| formula | space group | system | observed | theory | remark | calculated minimum direct band gap [eV] |
|---|---|---|---|---|---|---|
| tetradymite (Bi2Te2S) | R-3m | -3% uniaxial strain along [11-20], other dimensions held | unstrained Bi2Te2S (R-3m): band gap = 0.22 eV (polycrystal, from the Seebeck coefficient against temperature) | DD-r2SCANH+SOC | - | 0.310 |
| ordered PbMgS<sub>1.5</sub>Se<sub>0.5</sub> | R-3m, rhombohedral | - | - | DFT (LDA) | doubtful: the cell isn't fully relaxed | 0.948 |